DFT results

compound  space group  functional  result  experiment
tetragonal KNa$_{5}$O$_{3}$  I$\bar{4}$m2  r²SCAN  computed least direct gap 2.52 eV  -
Zn2NBr  Pna21  HSE06  computed least direct gap 3.30 eV; density 5.08 g/cm³; energy above competing phases -61 meV/atom  band gap = 3.28 eV
orthorhombic K$_{2}$MgSb$_{2}$Sr  Pmc2$_{1}$  HSEsol  computed least direct gap 1.30 eV; density 3.64 g/cm³; energy above competing phases -1 meV/atom  -
tetragonal Cl$_{4}$La$_{3}$LuO$_{4}$  I4mm  HSE06  computed least direct gap 5.88 eV; density 5.83 g/cm³  -
tetragonal Fe$_{2}$O$_{5}$Tl$_{2}$  P4/mmm  r2SCAN+U  computed least direct gap 1.00 eV  -
Li2Fe2MoO5  P-1  r2SCAN+U  computed least direct gap 0.85 eV  -
orthorhombic K$_{2}$P$_{2}$S$_{6}$  Immm  r2SCAN+rVV10  computed least direct gap 1.91 eV  -
La2CuTiO6  P4/mmm  r2SCAN+U  computed least direct gap 0.62 eV  -
CsGeI3  R3m  r2SCAN+rVV10  computed least direct gap 0.83 eV  band gap = 1.63 eV
monoclinic Cs$_{4}$Ni$_{2}$O$_{5}$  C2/m  r²SCAN  computed least direct gap 1.34 eV  -
orthorhombic AuLaSSe  Pbcm  HSE06  computed least direct gap 1.94 eV  -
cubic CsPbBr3  Pm-3m  HSEsol  computed least direct gap 2.02 eV; density 4.74 g/cm³; energy above competing phases 21 meV/atom  CsPbBr3 (orthorhombic, Pnma): density = 4.86 g/cm³
rhombohedral potassium hexafluoroosmate(V)  R$\bar{3}$  PBE  computed least direct gap 1.53 eV  -
Be2AlCl2F5  C2/m  HSE06  computed least direct gap 8.01 eV  -
orthorhombic MoTe$_{6}$W$_{2}$  Cmcm  HSE06  computed least direct gap 1.33 eV  -
monoclinic barium metatantalate  C2/m  PBE  computed least direct gap 4.12 eV  BaTa2O6 (tetragonal, P4/mbm): band gap = 3.8 eV
KLi2AlF6  R-3  HSE06  computed least direct gap 9.53 eV  -
cubic sodium bismuthide  Fm$\bar{3}$m  HSE06  computed least direct gap 0.13 eV  Na3Bi (P63/mmc): band gap = 0.36 eV (film, 1 layer, 5 K, scanning tunnelling spectroscopy)
orthorhombic FI$_{2}$NY$_{2}$  Pccm  HSE06  computed least direct gap 4.01 eV  -
monoclinic KO$_{2}$Sb  C2/c  HSE06  computed least direct gap 2.91 eV  -
Rb2PbF6  Cmcm  HSE06  computed least direct gap 4.49 eV  -
monoclinic AuC$_{3}$N$_{3}$Ru  C2/m  r²SCAN  computed least direct gap 1.24 eV  -
monoclinic S$_{3}$TiTl$_{2}$  P2$_{1}$/m  HSE06  computed least direct gap 0.99 eV  -
Cs3CoF6  C2/m  r2SCAN+U  computed least direct gap 2.57 eV  -
rhombohedral Cl$_{3}$NNa$_{2}$Sr$_{2}$  R$\bar{3}$m  PBE0  computed least direct gap 3.71 eV; density 3.14 g/cm³  -
hexagonal BaLiSb  P$\bar{6}$m2  HSEsol  computed least direct gap 1.27 eV; computed band gap with spin-orbit coupling 1.05 eV; density 4.76 g/cm³; energy above competing phases 22 meV/atom  -
MnSbF8  C2  HSE06  computed least direct gap 4.97 eV; density 3.81 g/cm³  -
monoclinic Ca$_{2}$N$_{5}$PW  Cc  r²SCAN  computed least direct gap 2.90 eV  -
triclinic O$_{11}$V$_{5}$  P$\bar{1}$  r2SCAN+U  computed least direct gap 0.81 eV  -
ZnAl2S4  Pc  r2SCAN+rVV10  computed least direct gap 3.87 eV  -
rhombohedral SiTe$_{3}$Y  R$\bar{3}$  HSE06  computed least direct gap 1.83 eV  -
AlV2S4  I41md  r²SCAN  computed least direct gap 0.27 eV  -